Simulation summary

| compound | space group | case | lab value | theory | remark | result |
|---|---|---|---|---|---|---|
| LuPd2 | I4/mmm | on the lattice of LuAg2 | - | GGA-PBE | - | average nearest-neighbor distance ⟨dNN⟩ 3.001 Å; ⟨dNN⟩ (Pd site, 10-fold coordination) 3.030 Å |
| C1 N1 Nb2 | P3m1 | (0001) plane strained biaxially by +1.5% | - | GGA-PBE | doubtful | mean Fermi speed 3.859 10⁵ m/s |
| Co1 Ni3 Sn4 | R3 | - | - | GGA-PBE | - | bulk modulus B 102 GPa |
| Si2 Ti1 W1 | Pmm2 | (001) plane strained biaxially by +1% | - | GGA-PBEsol | - | average DOS within approximately ±0.2 eV of the Fermi level 0.396 states/eV per atom; mean Fermi speed 6.048 10⁵ m/s; energy difference ΔE with respect to the unstrained lattice 2.837 meV atom⁻¹; mean biaxial stress (tension positive) 3.302 GPa |
| Au1 Cr1 V2 | P4/mmm | - | - | MACE-MPA-0 (machine-learned potential) | doubtful: it relaxed to a cell whose proportions differ from the given one's by over 8% | lowest zone-center optical phonon frequency (negative if imaginary) 60.61 cm^-1 |
| Hf1 N3 V1 Zr1 | P3m1 | constrained to the HfZrTiN₃ lattice | - | r2SCAN meta-GGA | - | average DOS within approximately ±0.2 eV of the Fermi level 0.507 states/eV per atom |
| Cr2 Se3 | R-3 | uniaxially strained by +0.75% along [0001] | - | GGA-PBEsol | - | magnetic moment 0.00 μB/atom |
| C5 Si4 Sn1 | R3m | - | - | HSE06+D3(BJ) | - | theoretical band gap Eg 1.90 eV |
| Nb1 O8 Ti2 V1 | Immm | (010) plane strained biaxially by -0.8% | - | PBE+rVV10L | - | average DOS within approximately ±0.4 eV of the Fermi level 0.351 states/eV per atom; spin polarization P close to the Fermi level 74.03 %; largest local magnetic moment (spin contribution) 1.477 μB |
| Lu1 O4 Ta1 | Pnc2 | - | - | GGA-PBEsol | - | lowest zone-center optical phonon frequency (negative if imaginary) 91.26 cm^-1 |
| F6 O4 Pb1 Zr3 | Fm-3m | under an applied pressure of 8 GPa | - | vdW-DF-cx | - | theoretical band gap Eg 2.62 eV |
| Ge1 Si3 Ti2 | C2 | (001) plane strained biaxially by -4.5% | - | GGA-PBEsol | - | unit-cell edge length a 4.604 Å; lattice parameter b 7.905 Å; length of lattice vector c 4.919 Å; ρ 5.302 g/cc; average nearest-neighbor distance ⟨dNN⟩ 2.540 Å; shortest center-to-vertex distance in the Ti coordination polyhedron 2.547 Å |
| Mg1 O3 Zr1 | P4mm | - | - | mBJ | doubtful | electron effective mass m* 1.07 m_e |
| SiGe | I-4m2 | - | - | GFN1-xTB (tight binding) | - | bulk modulus B 79 GPa |
| Ga1 Li1 P2 Sr1 | I-4m2 | uniaxially strained by +2% along [110] | - | GGA-PBEsol | - | lowest zone-center optical phonon frequency (negative if imaginary) 70.12 cm^-1 |
| Al1 Sb1 | - | - | volume 28.86 Å³/atom (diffraction) | PET-MAD-S 1.6 (machine-learned potential) | - | average volume per atom 29.6 Å³/atom |
| Au1 Cd1 Li1 Sn1 | F-43m | constrained to the LiMgAuSn lattice | - | DFT-LDA | - | average DOS within approximately ±0.2 eV of the Fermi level 0.222 states/eV per atom; mean Fermi speed 10.71 10⁵ m/s |
| alpha-cristobalite SiO₂ | - | - | formation enthalpy -909 kJ/mol, or -3.14 eV/atom (α-cristobalite, 298 K) | GGA-PBEsol | - | enthalpy of formation -2.88 eV/atom |
| La2 Li2 O10 Ti3 | I4/mmm | - | - | GGA-PBEsol | - | electron effective mass m* 0.58 m_e |
| Hf1 Mo2 N4 W1 | P3m1 | under an applied pressure of 10 GPa | - | MS2 | - | average DOS within approximately ±0.2 eV of the Fermi level 0.338 states/eV per atom |
| InGaNSb | Pm | - | - | PET-OMat-S (machine-learned potential) | - | modulus of rigidity (Hill average) 13.85 GPa; Young's modulus (Voigt–Reuss–Hill average) 36.20 GPa |
| MgSn2O3 | - | sheet | - | r2SCAN meta-GGA | - | ionization energy 5.07 eV |
| Bi1 Mn2 O6 Sc1 | R3 | (0001) in-plane biaxial strain of -2.4%, no out-of-plane cell relaxation | - | MACE-MPA-0 (machine-learned potential) | - | energy difference ΔE with respect to the unstrained lattice 16.21 meV atom⁻¹; mean biaxial stress (tension positive) -9.214 GPa |
| Cd3 S4 Zn1 | Amm2 | Ima2 atomic arrangement | - | PET-MAD-S 1.6 (machine-learned potential) | - | average volume per atom 23.8 Å³/atom |